Task: estimate the PET-OMat-S (machine-learned potential) result for corundum-type Ti2O3 (R-3c) (+3% biaxial strain in the (0001) plane).
Answer: volume 10.8 Å³ per atom
Experiment gives unstrained Ti2O3 (R-3c) a volume of 10.53 Å³/atom (diffraction).

Q: What does PBEsol give for ordered Mg0.25Zn0.75S0.5Se0.5 (P3m1, No. 156)?
A: The volume is 21.6 Å³ per atom.

Task: estimate the r2SCAN result for CoKF3 (P4/mmm, No. 123) (pressurized to 1.5 GPa).
Answer: volume 12.9 Å³ per atom
Experiment gives CoKF3 (Pm-3m) at ambient pressure a volume of 13.49 Å³/atom (diffraction).

Q: What does PET-OMat-S (machine-learned potential) give for Ni2FeMn (Pmmm, No. 47) ((001) biaxial strain, ε = -2%) (remark: doubtful: it relaxed to a cell whose proportions differ from the given one's by over 8%)?
A: The volume is 11.5 Å³ per atom.

Q: What does PET-MAD-S 1.6 (machine-learned potential) give for alpha-Si3N4 (P31c, No. 159) ((0001) biaxial strain, ε = -1%)?
A: The volume is 10.3 Å³ per atom.
Experiment gives unstrained Si3N4 (P31c) a volume of 10.49 Å³/atom (diffraction).

Q: What does rVV10 give for Sn4MoS10 (P-3m1, No. 164) (pressurized to 4 GPa)?
A: The volume is 20.7 Å³ per atom.

Q: What does PBEsol give for Ga-II (I-43d, No. 220) (-0.8% axial strain in the [111] direction)?
A: The volume is 17.8 Å³ per atom.
As measured, unstrained Ga (Cmcm) has a volume of 18.68 Å³/atom (257 K, diffraction).

Q: What does MACE-MPA-0 (machine-learned potential) give for ZrHf2C3 (P2/m, No. 10)?
A: The volume is 12.8 Å³ per atom.

Q: What does PET-OMAD-S (machine-learned potential) give for Sc3Co2Si3 (Cmcm) (at 2.5 GPa)?
A: The volume is 14.9 Å³ per atom.

Q: What does PBEsol give for ordered In0.5Ga2.5N2As (Cm, No. 8)?
A: The volume is 15.2 Å³ per atom.

Q: What does GFN1-xTB (tight binding) give for ordered Si0.5Sn0.5 (Ama2, No. 40)?
A: The volume is 26.7 Å³ per atom.

Q: What does PBEsol give for VTiNb2O8 (Cm, No. 8) (-0.75% axial strain in the [010] direction)?
A: The volume is 12.5 Å³ per atom.